First-principles data

Formula  Space group  Functional  Atomic volume [Å³ per atom]  experimental value
Rb2Cu2TeSe  Amm2  r2SCAN+D3(BJ)  34  -
Al1 Cu4 Zn2  I4/mmm  DFT (r2SCAN)  14  -
Al3 Cu1 Ti2  Pm  BEEF-vdW  16  -
Cu2ZnSnS4  P-42m  DFT (r2SCAN)  20  Cu2ZnSnS4 (I-4): volume = 20.02 Å³/atom (293 K, diffraction)